Simulation summary

In experiments on Ta2O5 (Amm2), the band gap is 4.0 eV (powder, diffuse reflectance). Calculations on ditantalum pentoxide (space group Pmmn) with HSE06@PBE yield a calculated minimum direct band gap of 4.623 eV.